Computed values

Compound, Space group, Functional, Cell volume per atom [Å³ per atom], experimental value
monoclinic Ba5LaTh25P32, P2/m, r²SCAN, 27, -
tetragonal Zr4Nb4Si8Sb4Se3S, P4mm, PBEsol, 18, -
orthorhombic Gd3Cu5, Cmcm, r²SCAN, 19, -
rhombohedral Sr3BeO4, R-3c, r2SCAN+rVV10, 14, -
cubic CaGeO3 perovskite, Pm-3m, r2SCAN+rVV10, 10, CaGeO3 (Pnma): volume = 10.32 Å³/atom (diffraction)
Cs2MgTiO4, Pca21, r2SCAN+rVV10, 19, -
triclinic Li29Zn2O(CN2)15(NH2), P1, r²SCAN, 12, -
Fr2O, Fm-3m, r2SCAN+rVV10, 33, -
rhombohedral KBaBi(BO3)2, R-3m, r2SCAN+rVV10, 14, -
monoclinic Y2GaIrW2O12, P2_1, r²SCAN, 12, -
monoclinic Sn3Se4S, C2/m, r2SCAN+rVV10, 32, -
spinel zinc gallate, Fd-3m, HSEsol, 10, -